Computed values

We ran r2SCAN meta-GGA on the AgCoAl(110) surface [#107] (6.1 Å slab) and found that its density of states within about 0.2 eV of the Fermi level is 0.660 states/eV per atom. When a (11-20) film of MgBi (about 9 Å thick, with Cd for the outermost Mg) is calculated with DFT (PBEsol), the density of states within about 0.2 eV of the Fermi level is 0.300 states/eV per atom. When the (11-20) surface of InAlN2 [P3m1] (5.0 Å film) is calculated with PET-MAD-S 1.6+D3(BJ) (machine-learned potential), the surface energy is 1.91 J/m2. When the (001) surface of GaAl2 [C2/c] (11.5 Å film) is calculated with MACE-MPA-0 (machine-learned potential), the surface energy is 0.63 J/m2. We ran DFT (PBEsol) on Au substituting for Mg (site 1 of 2) in Mg2TiGeO6 [R3] (1 in 8) and found that its net spin moment of the cell is 1 μB and its largest spin moment on one atom is 0.423 μB. When the (110) surface of CoNiSi4 [I41/amd] (7.6 Å film) is calculated with rev-vdW-DF2 (remark: doubtful: it includes the strain energy of another functional's geometry), the surface energy is 1.72 J/m2. We ran DFT (PBEsol) on Ba2SrSi6 [#164] and found that its energy of formation is -0.42 eV/atom. When a Mo atom occupying a Ti lattice site (site 2 of 4) in Ti6CN5 [#10] (substitution level 1/12) is calculated with DFT (PBEsol), the density of states within about 0.4 eV of the Fermi level is 0.393 states/eV per atom. We ran DFT (PBE) on a (110) slab of lanthanum diantimonide (LaSb2) [#64] (4.5 Å slab) and found that its work function is 4.21 eV. When InGa2Al2As4P [#8] is calculated with MACE-MPA-0 (machine-learned potential), the energy of formation is -0.39 eV/atom. We ran MACE-MPA-0+D3(BJ) (machine-learned potential) on Hf4ZrSe10 [#12] and found that its shear modulus (Hill average) is 25.22 GPa, its Young's modulus (Hill average) is 59.33 GPa and its Poisson's ratio (Hill average) is 0.176. We ran MACE-MPA-0+D3(BJ) (machine-learned potential) on W3MoS4TeSe3 [#6] and found that its shear modulus (Hill average) is 37.46 GPa, its Young's modulus (Hill average) is 93.15 GPa, its highest zone-centre vibration of the computed cell is 395.5 cm⁻¹ and its Poisson's ratio (Hill average) is 0.243. When a sheet of 1T-PtSe2 [P-3m1] (1 layer) is calculated with rev-vdW-DF2, the ionization energy is 5.79 eV. When the neutral Li vacancy (site 2 of 2) in Li2TaNbO6 [#146] (40-atom supercell) is calculated with DFT (PBE), the net spin moment of the cell is 1 μB and the largest spin moment on one atom is 0.078 μB. We ran DFT (PBE) on the Ga3Al2P5(010) surface [#8] (5.7 Å slab) (remark: doubtful: it includes the strain energy of another functional's geometry) and found that its surface energy is 0.85 J/m2. When a sheet of Sn2SeS3 [#164] (1 ML) is calculated with r²SCAN+rVV10, the electron affinity is 5.27 eV. When a sheet of W3S4Se2 [#8] (number of layers: 2) is calculated with HSE06@PBE (remark: doubtful), the electron affinity is 4.14 eV. We ran r2SCAN meta-GGA on a neutral O interstitial in calcite-type ferric borate [#167] (40-atom supercell) and found that its net spin moment of the cell is 0.000 μB and its largest spin moment on one atom is 3.921 μB. When a sheet of antimony(III) selenide (Sb2Se3) [#62] (number of layers: 4) is calculated with HSE06@PBE, the ionization energy is 5.28 eV. Experiment gives Sb2Se3 (orthorhombic, Pbnm setting, Pnma) an ionisation energy of 5.13 eV ((100) face, XPS valence band edge and secondary electron cut-off). We ran DFT (PBE) on the LaSO(110) surface [#64] (10.9 Å slab) and found that its ionization energy is 3.70 eV. When AlIn3GaP5 [Pm] is calculated with DFT (PBE), the mean distance from In to its 4 nearest neighbours is 2.554 Å and the mean distance from Al to its 4 nearest neighbours is 2.410 Å. When the CoPtNi(11-20) surface [#156] (6.6 Å slab) is calculated with DFT (PBE), the work function is 4.74 eV. We ran PET-OMat-S (machine-learned potential) on Sc4InN5 [I4/mmm] (remark: without LO-TO splitting) and found that its top optical phonon is 614 cm-1. We ran DFT-LDA on the (11-20) surface of GaAlP2 [P3m1] (3.9 Å film) (remark: doubtful: it includes the strain energy of another functional's geometry) and found that its surface energy is 0.80 J/m2. We ran HSE06 hybrid DFT on a (001) film of cuprous sulfide (Cu2S) (around 8 Å in thickness) and found that its calculated smallest direct gap is 2.513 eV. When a sheet of CdI2-type ferrous iodide (number of layers: 3) is calculated with DFT (PBE) (remark: not the ground state), the work function is 4.83 eV. We ran PET-MAD-S 1.6 (machine-learned potential) on Ag3Br2I [#139] and found that its elastic constant C44 is 3.41 GPa. We ran PET-OMAD-S (machine-learned potential) on HfSnS4 [#4] and found that its bulk modulus is 79 GPa. We ran DFT (PBEsol) on the Al3Ni2(0001) surface [#166] (9.9 Å slab) and found that its mean distance to the nearest neighbour is 2.476 Å, its distance between the film's outermost nuclei is 7.622 Å and its shortest distance between two atoms is 2.475 Å. We ran PET-OMAD-S (machine-learned potential) on Al4As3P [Pm] and found that its longitudinal speed of sound in a polycrystal is 5.654 km/s, its transverse speed of sound in a polycrystal is 3.059 km/s and its elastic Debye temperature is 357.0 K. We ran r²SCAN+rVV10 on the neutral Mn vacancy in L12 MnPt3 (32-atom simulation cell, Mn-rich chemical potentials) (remark: doubtful: it includes the strain energy of another functional's geometry) and found that its defect formation energy is 3.27 eV. We ran SevenNet-0+D3(BJ) (machine-learned potential) on Bi substituting for Te in Ga4TeSeS2 [P3m1] (1 in 4) and found that its substitution energy is 0.79 eV.